Within HSE, HgPtF6 in C2/m is found to have a calculated minimum direct energy gap of 3.71 eV.

lithium orthoborate in R3 was studied in r²SCAN, where its calculated density equals 2.09 g/cm3 and its cohesive energy per atom equals 5.13 eV/atom.

Lu3ZnN in Pm-3m was studied in r²SCAN, where its shear modulus equals 80 GPa and its elastic modulus equals 190 GPa.

lithium indium telluride in I4/mcm was studied in r²SCAN, where its formation energy equals -0.63 eV/atom.

Cs2AuIn in Cmcm was studied in r²SCAN, where its calculated density equals 5.12 g/cm3, its cohesive energy per atom equals 2.02 eV/atom and its DOS at the Fermi level equals 0.87 per eV per atom.

Within r²SCAN, Ba2CdP2 in Cmc21 is found to have a shear modulus of 24 GPa and an elastic modulus of 61 GPa.

Within r²SCAN, Cs2AgNbSe4 in Fddd is found to have a magnetization M of 0.00 Bohr magnetons per atom.

Y2CI2 in R-3m was studied in r2SCAN+rVV10, where its energy cost of exfoliation per unit area (ΔE_exf) equals 16.1 meV/Å².

Within rev-vdW-DF2, LuSCl in Pmmn is found to have a formation energy of -2.25 eV/atom.

MnPdF4 in Cmmm was studied in r2SCAN+U, where its calculated density equals 4.84 g/cm3 and its ΔE vs. competing phases equals 14 meV atom⁻¹.

Within the filling of voids (the only filling that fitted), K2CoF6 in Fm-3m (element: K) is found to have an incorporated K content x (atoms/f.u.) of 1.

LuB2C4 in Pmma was studied in r²SCAN, where its calculated E_g equals 0.00 eV.

Within PBEsol+DMFT at 600 K, paramagnetic, CuMn2F6 in C2/m (double counting: following, kelvin: 600) is found to have a maximum persistent local magnetic moment along one axis in the paramagnetic state (DMFT) of 4.9 μB and a maximum DMFT instantaneous local moment √⟨m_z²⟩ of 4.92 μB.

Pr2ScMoO6 in P21/c was studied in r²SCAN, where its formation energy equals -3.24 eV/atom.

ScB3C3 in Pm-3n was studied in r²SCAN, where its calculated E_g equals 0.00 eV.

MnFeAs in P-62m (transition: Curie) was studied in PBE force theorem, where its force-theorem Weiss temperature equals 982 K, its force-theorem magnon bandwidth equals 388 meV and its spin-wave stiffness D from the magnetic force theorem equals 381 meV Å².

Within r²SCAN, RbZn3ScS5 in R3m is found to have a r2SCAN electronic dielectric constant of 5.35.

MnCl4 in P2/c was studied in r2SCAN+rVV10, where its calculated density equals 2.88 g/cm3, its ΔE vs. competing phases equals 0 meV atom⁻¹ and its cohesive energy per atom equals 2.92 eV/atom.

Within r2SCAN+U fit to orders, Monte Carlo, α-iron(III) fluoride (transition: Néel) is found to have a Néel temperature from energy mapping of 375 K. Experimentally, it has a Néel temperature of 363 K (rhombohedral, canted antiferromagnet).

Within r2SCAN+rVV10, K2CaSc2S5 in P21/m is found to have a calculated density of 2.67 g/cm3 and a cohesive energy per atom of 4.90 eV/atom.

Within r2SCAN+rVV10, InSbS3 in Pnma is found to have a cell volume per atom of 23.7 Å3/atom.

Within HSE, Ba2FeSbO6 in Fm-3m is found to have a calculated E_g of 3.40 eV.

Within HSE, tin monosulfide in Cmc21 is found to have a calculated minimum direct energy gap of 1.58 eV. Experimentally, SnS (orthorhombic, Pnma) has a smallest direct gap of 1.3 eV (bulk).

LiAgS in Cmme was studied in r²SCAN, where its calculated density equals 4.49 g/cm3, its ΔE vs. competing phases equals 19 meV atom⁻¹ and its cohesive energy per atom equals 3.27 eV/atom.

Within GGA-PBE, MoBe3 in R-3m is found to have a formation energy of -0.24 eV/atom.

LaIrSi3 in I4mm was studied in GGA-PBE, where its magnetization M equals 0.00 Bohr magnetons per atom.

Within r2SCANh, Na3Li3OS2 in I-4m2 is found to have a magnetization M of 0.00 Bohr magnetons per atom.

Within r²SCAN, NaLi2Sc3F12 in P3 is found to have a compression modulus of 105 GPa.

Within a Pourbaix diagram (r2SCAN+U, with tabulated energies of ions and oxides), MnSnO4 in P21/c is found to have a maximum fraction of atoms other than O and H dissolved or released as gas at pH 0 between 1.23 and 1.8 V of 50 %, a volume ratio of oxygen-containing solid products to the parent phase at its least stable potential between 1.23 and 1.8 V at pH 0 of 0.6 and a maximum Pourbaix decomposition energy at pH 0 from 1.23 to 1.8 V of 0.16 eV/atom.

Within r2SCAN+rVV10, RbCu2TaO5 in P4/mmm is found to have a calculated E_g of 0.26 eV.

cobalt phosphoselenide in P213 was studied in r2SCAN+rVV10, where its calculated density equals 6.51 g/cm3, its ΔE vs. competing phases equals 33 meV atom⁻¹ and its cohesive energy per atom equals 4.22 eV/atom. Experimentally, CoPSe (pyrite-type derivative, Pa-3) has a density of 6.29 g/cm³ (298 K, high-pressure modification, X-ray density).

Ag5Fe3Ga2S10 in Pm was studied in r2SCAN+rVV10, where its formation energy equals -0.48 eV/atom.